Simulation summary

formula	symmetry	method	V/N [Å³/atom]	experiment
orthorhombic BaSn₂Te₃	Pmc2₁, orthorhombic	r2SCAN+rVV10	35.3	-
orthorhombic Ta₃MoSe₂S₆	Imm2, orthorhombic	r2SCAN+rVV10	19.8	-
hexagonal Ba₂PdAuBi₂	P6̄m2, hexagonal	r2SCAN+rVV10	31.9	-
monoclinic RbTl₂In₃Br₆	C2/m, monoclinic	r2SCAN+rVV10	36.2	-
orthorhombic CuNiMnO₄	Imma, orthorhombic	r2SCAN+U	10.1	-
hexagonal Mg₂PdAl₃	P6₃/mmc, hexagonal	r2SCAN meta-GGA	17.1	-
orthorhombic VMo₂Rh₃	Cmmm, orthorhombic	r2SCAN meta-GGA	14.1	-
CaPtP	I41md	r2SCAN meta-GGA	19.5	-
orthorhombic V₇B₄C₄	Immm, orthorhombic	r2SCAN meta-GGA	8.7	-
rhombohedral Sr₃Bi₂Se₆	R3̄m, rhombohedral	r2SCAN+rVV10	29.8	-
Mn5Ga6	C2/m	r2SCAN meta-GGA	15.0	-
Na2LiHgBr5	Cmc21	r2SCAN+rVV10	26.6	-
tetragonal Hf₃Ir₅B₂	P4/mbm, tetragonal	r2SCAN meta-GGA	14.4	volume 14.25 Å³/atom (diffraction)
triclinic PuH₂I₃	P1̄, triclinic	r2SCAN+rVV10	35.0	-
RbK3Br4	Cmmm	r2SCAN+rVV10	36.3	-
orthorhombic Sc₂ZnB₆	Pbam, orthorhombic	r2SCAN meta-GGA	9.6	-
Cd2PaPuO8	Cmmm	r2SCAN meta-GGA	14.3	-
TaNi4Pd	F-43m	r2SCAN meta-GGA	12.1	-
Na3ZnB5O10	P21/c	r2SCAN meta-GGA	11.2	-
Ba2Ag4Zn3Sn	P-4m2	r2SCAN meta-GGA	24.1	-
tetragonal Ti₄CoGa	P4/mcc, tetragonal	r2SCAN meta-GGA	15.7	-
orthorhombic EuNi₂Ga₃	Cmcm, orthorhombic	r2SCAN meta-GGA	16.4	-
rhombohedral Li₄Pa₃PuSe₈	R3̄m, rhombohedral	r2SCAN meta-GGA	23.6	-
hexagonal La₃PdAg₂In₃	P6̄2m, hexagonal	r2SCAN meta-GGA	25.3	-
tetragonal LiCuCoF₆	P4₂nm, tetragonal	r2SCAN+U	10.7	-
monoclinic Cs₂La₁₀Co₂I₁₇	C2/m, monoclinic	r2SCAN+rVV10	41.3	-
orthorhombic ScVCo₂Sb₂	Pmn2₁, orthorhombic	r2SCAN meta-GGA	17.1	-
hexagonal NaLi₂Ru₆O₁₂	P6̄, hexagonal	r2SCAN meta-GGA	10.1	-
orthorhombic Co₂RhPt₃	Cmmm, orthorhombic	r2SCAN meta-GGA	13.8	-
monoclinic CmAtO₅	C2/c, monoclinic	r2SCAN meta-GGA	15.6	-
trigonal V₃Te₄Se₂	P3m1, trigonal	r2SCAN+rVV10	24.8	-
BaPbCl4	P4/mmm	r2SCAN+rVV10	30.1	-